C15H15AsMoO3Si (P-1, No. 2) was studied in r2SCAN+rVV10, where its mh* (18° from a*) equals 14 m_0 and its effective mass of holes in a direction inclined at 9° to [111] equals 31 m_0.

Within r2SCAN+rVV10, Bi2Se3 (bismuth(III) selenide) (P21/m, No. 11) is found to have a hole eff. mass (2° from c) of 0.47 m_0, a hole effective mass along the b axis of 1.0 m_0 and a mh* (2° from a*) of 1.3 m_0. As measured, Bi2Se3 (R-3m) has a hole mass of 0.24 m_e (in the basal plane, magneto-transport).

Within r2SCAN+rVV10, C18H20Cl6N2O2Pt (P-1, No. 2) is found to have a hole effective mass at 8° from the b axis of 6.4 m_0, a mh* (19° from a*) of 9.8 m_0 and an effective mass of holes in a direction inclined at 14° to [1−11] of 22 m_0.

ordered Cs0.5K0.5LiSe (P4mm, No. 99) was studied in r2SCAN+rVV10, where its effective mass of holes in the a–b plane equals 0.98 m_0 and its hole eff. mass (c direction) equals 4.9 m_0.

Within DFT (r2SCAN), AuRu2O3F6 (Cm) is found to have a hole effective mass along a of 1.2 m_0 and a hole effective mass along the b axis of 2.2 m_0.

PtS2 (P63mc) was studied in r2SCAN+rVV10, where its effective mass of holes in the a–b plane equals 1.8 m_0 and its hole eff. mass (c direction) equals 2.4 m_0.

TlBeCrTe3 (P21/m, No. 11) was studied in r2SCAN+rVV10, where its hole effective mass along the b axis equals 0.52 m_0, its effective mass of holes in a direction inclined at 9° to [10−1] equals 0.58 m_0 and its effective mass of holes in a direction inclined at 8° to [101] equals 1.1 m_0.

Within r2SCAN+rVV10, C17H18O4S (P21, No. 4) is found to have a hole effective mass along a of 11 m_0 and a hole effective mass along the b axis of 11 m_0.

Na2BeSnCl6 (R3) was studied in r2SCAN+rVV10, where its effective mass of holes in the a–b plane equals 12 m_0 and its hole eff. mass (c direction) equals 3.7 m_0.

Within r2SCAN+rVV10, C2O2Cl2 (Pbca, No. 61) is found to have a hole eff. mass (c direction) of 7.3 m_0, a hole effective mass along the b axis of 8.2 m_0 and a hole effective mass along a of 21 m_0.

BiSbOS2 (P4/nmm, No. 129) was studied in r2SCAN+rVV10, where its effective mass of holes in the a–b plane equals 0.043 m_0 and its hole eff. mass (c direction) equals 4.7 m_0.

Within DFT (r2SCAN), BeSeO3 (Pbca) is found to have a hole effective mass along a of 2.4 m_0, a hole effective mass along the b axis of 4.0 m_0 and a hole eff. mass (c direction) of 4.0 m_0.

Within r2SCAN+rVV10, Cs2CuAuBr2Cl4 (I4/mmm, No. 139) is found to have an effective mass of holes in the a–b plane of 0.31 m_0 and a hole eff. mass (c direction) of 0.85 m_0.

Li2LaCeS4 (P2/m, No. 10) was studied in DFT (r2SCAN), where its hole effective mass along the b axis equals 16 m_0.

RbAgZrSe2S (P21/m) was studied in r2SCAN+rVV10, where its hole effective mass along the b axis equals 0.35 m_0, its m*h (∥ [101]) equals 1.1 m_0 and its effective mass of holes in a direction inclined at 9° to [10−1] equals 17 m_0.

monoclinic neodymium aluminum borate (C2/c, No. 15) was studied in DFT (r2SCAN), where its hole effective mass along the b axis equals 2.5 m_0, its effective mass of holes in a direction inclined at 2° to [101] equals 6.2 m_0 and its mh* (21° from a) equals 34 m_0.